With DFT (r2SCAN), we obtain for CaIrO4 [P2_1, no. 4] a DOS at the Fermi level of 0.089 per eV per atom.
Calculations on Ba2MgSnS5 [Cmc21] with r2SCAN+rVV10 yield an rms vibrational amplitude of Sn in the a direction at 298 K of 0.089 Å, an rms displacement u_rms of Sn along [010] at T = 298 K of 0.117 Å, a Sn c-axis RMS displacement at 298 K of 0.102 Å, an rms vibrational amplitude of S in the a direction at 298 K of 0.114 Å, an rms displacement u_rms of S along [010] at T = 298 K of 0.120 Å and a S c-axis RMS displacement at 298 K of 0.111 Å.
Calculations on recoil-free γ-ray resonance absorption by gold-197 in Pd4Au2Bi3 [C2/m, no. 12] with DFT (r2SCAN) yield a quadrupolar splitting for Au of 1.41 mm/s, an EFG Vzz (Au) of 12.3 ×10²¹ V/m² and an EFG asymmetry (Au) of 0.68.
With r2SCAN+SOC, we obtain for NiPt5 [P4/mmm, no. 123] a magnetocrystalline anisotropy constant of -1.71 MJ/m³ and a magnetocrystalline anisotropy energy of -0.94 meV per magnetic atom.
Calculations on a Ba_i center in BaZnP2O7 [P-1, no. 2] with r2SCAN with HSE06 band edges (remark: further charges may be stable) yield a transition level ε(2+/1+) measured from the VBM of 3.37 eV, a transition level ε(2+/1+) measured down from the CBM of 3.14 eV, a transition level ε(1+/0) measured from the VBM of 4.46 eV and a transition level ε(1+/0) measured down from the CBM of 2.05 eV.
With DFT (r2SCAN), we obtain for CaRhIrAs2 [I-4m2, no. 119] an EFG Vzz (Ir) of 3.86 ×10²¹ V/m², an EFG asymmetry (Ir) of 0.00, a magnitude of CQ(Ir) of 76.2 MHz and a highest Ir NQR frequency of 38.1 MHz.
With DFT (r2SCAN), we obtain for Li4RhH4 [I4/m, no. 87] a light transmittance τv of a 10 nm layer of 82 %.
With DFT (r2SCAN), we obtain for Sc2Co2Si [Immm] a mean spins by Hirshfeld partitioning (Co) of 0.90 μB.
With DFT (r2SCAN), we obtain for Nb2CoAl3 [P6_3/mmc, no. 194] (remark: With all its spins parallel, the crystal lies 2.4 meV per spin above this order in r2SCAN, which is far more than in the model. So its spins don't follow the model, and none of these values can be relied on) a paramagnetic Curie temperature θp of 272 K.
Calculations on CB electrons in YAg2ScO4 [P-3m1, no. 164] with r2SCAN+SOC yield a thermopower at 300 K for a doping level of 1e+21 cm⁻³ of -29 uV/K.
With r2SCAN+U, we obtain for double perovskite Ca2FeOsO6 an EFG Vzz (Os) of -1.94 ×10²¹ V/m², an EFG asymmetry (Os) of 0.51, a magnitude of CQ(Os) of 40.2 MHz and a highest Os NQR frequency of 21.0 MHz.
With DFT (r2SCAN), we obtain for FeZr2S4 [Cm] a phonon free energy at 298 K of 4 meV/atom.
Calculations on ScFe6Si6 [P6/mmm] with r2SCAN+SOC yield an orbital magnetic moment of iron with spins along c of 0.043 μ_B and a Fe orbital magnetic moment (spin quantization axis along a) of 0.044 μ_B.
With hybrid DFT (HSE06), we obtain for FeV2O4 [Fd-3m] an a-axis lattice constant of 8.454 Å. When FeV2O4 (Fd-3m) is measured, a = 8.452 Å (300 K, X-ray powder diffraction).
Calculations on recoil-free γ-ray resonance absorption by gold-197 in La2AuAl3 [Fmmm, no. 69] with DFT (r2SCAN) yield a quadrupolar splitting for Au of 4.86 mm/s, an EFG Vzz (Au) of 45.8 ×10²¹ V/m² and an EFG asymmetry (Au) of 0.01.
Calculations on MgNb4O10 [P1] with DFT (r2SCAN) yield an rms vibrational amplitude of O in the a direction at 298 K of 0.076 Å, an rms displacement u_rms of O along [010] at T = 298 K of 0.077 Å and an O c-axis RMS displacement at 298 K of 0.078 Å.